Calculations on orthorhombic HgZn2SeTe2 in Imm2, no. 44 with DFT (PBEsol) yield a cell volume per atom of 28.0 Å3/atom. Calculations on LaPtGe2Sn in I4mm with DFT (PBEsol) yield a cell volume per atom of 21.7 Å3/atom. Calculations on beta-Sn in I41/amd (+0.5% uniaxial strain along [001]) with SCAN yield a cell volume per atom of 27.5 Å3/atom. In the lab, unstrained Sn (I41/amd) shows a volume of 27.05 Å³/atom (diffraction). With MACE-MPA-0 (machine-learned potential), we obtain for MgCu2SiSe4 in Pmn21 (-2.4% uniaxial strain along [010]) a cell volume per atom of 22.4 Å3/atom. In the lab, unstrained MgCu2SiSe4 (Pmn21) shows a volume of 21.98 Å³/atom (293 K, diffraction). With r2SCAN meta-GGA, we obtain for Th4N4I3Br in I4mm a cell volume per atom of 26.8 Å3/atom. Calculations on trigonal RbK2I3 in P-3m1, no. 164 with SevenNet-l3i5+D3(BJ) (machine-learned potential) yield a cell volume per atom of 45.0 Å3/atom. Calculations on cubic RuCuAl2 in Fm-3m, no. 225 with HSE06 hybrid DFT yield a cell volume per atom of 13.1 Å3/atom. Calculations on Pd2InGa in Fm-3m with DFT (PBEsol) yield a cell volume per atom of 15.9 Å3/atom. Calculations on CsRb3Se2 in P-4m2 with rMS-RPBEl yield a cell volume per atom of 49.3 Å3/atom. With DFT (PBEsol), we obtain for hexagonal VIrMn in P6_3/mmc, no. 194 a cell volume per atom of 12.3 Å3/atom. With r2SCAN meta-GGA, we obtain for tetragonal Co4Ge in I4/m, no. 87 a cell volume per atom of 11.4 Å3/atom. With r2SCAN meta-GGA, we obtain for cubic Ta3Ga in Pm-3n, no. 223 a cell volume per atom of 17.2 Å3/atom. Calculations on rhombohedral ScSb3S6 in R-3, no. 148 with DFT (PBEsol) yield a cell volume per atom of 24.9 Å3/atom. With r2SCAN meta-GGA, we obtain for orthorhombic Ti3Si in Cmcm, no. 63 a cell volume per atom of 15.5 Å3/atom. Calculations on tetragonal InP in P4_2/mnm, no. 136 with PET-OMAD-S (machine-learned potential) yield a cell volume per atom of 26.8 Å3/atom. As measured, InP (F-43m) has a volume of 25.41 Å³/atom (diffraction). Calculations on hexagonal BaPt5 in P6/mmm, no. 191 with r2SCAN meta-GGA yield a cell volume per atom of 19.4 Å3/atom. Calculations on cubic BeZn3S4 in P-43m, no. 215 with DFT (PBEsol) yield a cell volume per atom of 17.8 Å3/atom. Calculations on Hf2PbC MAX phase (+1.5% biaxial strain in the (0001) plane) with N12 yield a cell volume per atom of 17.7 Å3/atom. Calculations on trigonal KSnGaF6 in P312, no. 149 with r2SCAN meta-GGA yield a cell volume per atom of 15.8 Å3/atom. With GFN1-xTB (tight binding), we obtain for tetragonal ordered InP0.4As0.4Sb0.2 in I-4m2, no. 119 a cell volume per atom of 28.6 Å3/atom. Calculations on cubic VIr3 in Pm-3m, no. 221 (-1.5% uniaxial strain along [001]) with r2SCAN meta-GGA yield a cell volume per atom of 13.7 Å3/atom. In experiments on unstrained VIr3 (Pm-3m), the volume is 13.83 Å³/atom (diffraction). Calculations on rhombohedral Ti2WC2 in R3m, no. 160 with PET-OMat-S (machine-learned potential) yield a cell volume per atom of 11.7 Å3/atom. Calculations on trigonal HfCrSi2C4 in P3m1, no. 156 with HSE06 hybrid DFT yield a cell volume per atom of 11.9 Å3/atom. Calculations on CdI2-type GeS2 with PET-MAD-S 1.6+D3(BJ) (machine-learned potential) yield a cell volume per atom of 19.6 Å3/atom. In the lab, GeS2 (I-42d) shows a volume of 22.88 Å³/atom (diffraction).